Calculated properties

| Compound | Space group | Functional | Result | measured |
|---|---|---|---|---|
| Lu1 Pd1 Sn1 | F4̄3m, #216 | DFT-r2SCAN | B_0 97 GPa | - |
| Ca₂CuO₂Cl₂ (calcium copper oxychloride) | I4/mmm, #139 | r2SCAN linear response | magnon bandwidth from linear-response theory 535 meV; Curie-Weiss temperature from linear response -274 K; magnon velocity v_m calculated by the linear-response method 171.1 km/s; Néel temperature in the mean-field approximation (linear response) 465 K | highest magnon energy = 320 meV (at 15 K, by resonant inelastic x-ray scattering, on a single crystal) |
| O8 Pd1 Re2 | C2/m, #12 | r2SCAN+rVV10 | mass density 5.93 g cm⁻³; energy relative to the most stable decomposition products 30 meV/atom; cohesion energy 5.36 eV per atom | - |
| Sb1 Se2 Tl1 | P2₁/m, #11 | DFT-r2SCAN | mass density 6.89 g cm⁻³; energy relative to the most stable decomposition products -10 meV/atom; cohesion energy 2.81 eV per atom | - |
| Cs1 Cu6 Na1 S4 | P1, #1 | r2SCANh | formation energy -0.59 eV per atom | - |
| Ca1 Na1 O9 P3 | P1̄, #2 | DFT-r2SCAN | atomic volume 12.4 Å^3/atom | - |
| BaZn2Sb2 | Pnma | r2SCAN+rVV10 | mass density 6.20 g cm⁻³; energy relative to the most stable decomposition products -58 meV/atom; cohesion energy 2.90 eV per atom | - |
| Cs1 Mo3 S6 | P6̄2m, #189 | r2SCAN+rVV10 | mass density 4.26 g cm⁻³; cohesion energy 4.74 eV per atom; D(E_F) 0.53 per eV per atom | - |
| LiLa3SnS7 | P63 | r2SCANh | calculated lowest direct bandgap 3.38 eV; calculated SOC-corrected band gap 3.12 eV; mass density 4.53 g cm⁻³; energy relative to the most stable decomposition products -23 meV/atom | band gap = 2.4 eV (hexagonal), density = 4.631 g/cm³ (hexagonal, calculated from X-ray cell) |
| Ag1 Ga1 Pr1 | Imm2, #44 | DFT-r2SCAN | atomic volume 22.8 Å^3/atom | - |
| Co1 I5 Ti1 | Cmme, #67 | r2SCAN+U+rVV10 | mass density 4.57 g cm⁻³; energy relative to the most stable decomposition products 25 meV/atom | - |
| F6 H1 Li5 | C2, #5 | DFT-HSE06 | magnetic moment per atom 0.00 μB per atom | - |
| O2 Ti1 Zr5 | Pmm2, #25 | DFT-r2SCAN | magnetic moment per atom 0.00 μB per atom | - |
| Li2 P2 Si1 | Cc, #9 | DFT-HSE06 | calculated lowest direct bandgap 2.37 eV; mass density 2.02 g cm⁻³ | - |
| B2 F2 Fe1 O3 | Cmc2₁, #36 | r2SCAN+U | calculated lowest direct bandgap 3.53 eV | - |
| YAlC4 | I41/amd | DFT-r2SCAN | formation energy -0.02 eV per atom | - |
| Br1 Cl1 Fe1 | Pmn2₁, #31 | r2SCAN+U+rVV10 | atomic volume 22.7 Å^3/atom | - |
| Ag7 Fe1 O2 | R3̄m, #166 | DFT-r2SCAN | formation energy -0.43 eV per atom | - |
| Ag1 K1 Te1 | P6₃/mmc, #194 | HSEsol | atomic volume 31.1 Å^3/atom | - |
| Cu1 P2 Sc1 Se6 | R3, #146 | rVV10 | atomic volume 25.0 Å^3/atom | - |
| Br8 Cr1 Na5 | Cmmm, #65 | r2SCAN+rVV10 | atomic volume 27.8 Å^3/atom | - |
| Ba1 S4 Sn3 | Pm, #6 | r2SCAN+rVV10 | calculated energy band gap 1.31 eV | - |
| Al1 Cu2 Ni1 O4 | P2/m, #10 | r2SCAN+U | mass density 5.59 g cm⁻³; D(E_F) 0.248 per eV per atom | - |
| Mn5Si3-type Zr₅Si₃ | P6₃/mcm, #193 | r2SCAN, from the Fermi surface | mean free-carrier plasma frequency ω_pl 2.78 eV | - |